Q: What does optPBE-vdW give for AlCu5NiRu [Pmm2, orthorhombic]?
A: The computed band gap is 0.00 eV.

Task: estimate the RPA@r2SCAN result for Co2MgZr [Fm-3m, cubic].
Answer: E_form -0.14 eV per atom

Task: estimate the evGW0@r2SCAN result for chalcopyrite AgAlS2.
Answer: computed direct band gap 3.425 eV
Experiment gives it a band gap of 3.13 eV (single crystal, room-temperature gap).

Q: What does r2SCAN+SOC give for Zr3Ta5N8 [Amm2]?
A: The cell volume per atom is 11.1 Å³ per atom.

Q: What does PBEsol give for Pr3Sn [Pm-3m, cubic]?
A: The E_form is -0.51 eV per atom.

Task: estimate the MACE-MPA-0 (machine-learned potential) result for InLaO6Pt [P312, trigonal].
Answer: E_form -1.66 eV per atom

Task: estimate the PET-OMat-S (machine-learned potential) result for Au2CuInPd [P3m1, trigonal].
Answer: bulk modulus B_0 108 GPa

Q: What does vdW-DF3-opt2 give for InV3 [P63/mmc, hexagonal] (remark: doubtful: the average over energy may be far from the value at the Fermi level itself, and can even change the other way)?
A: The D(E) averaged from about 0.2 eV below to about 0.2 eV above E_F is 1.470 states/eV per atom.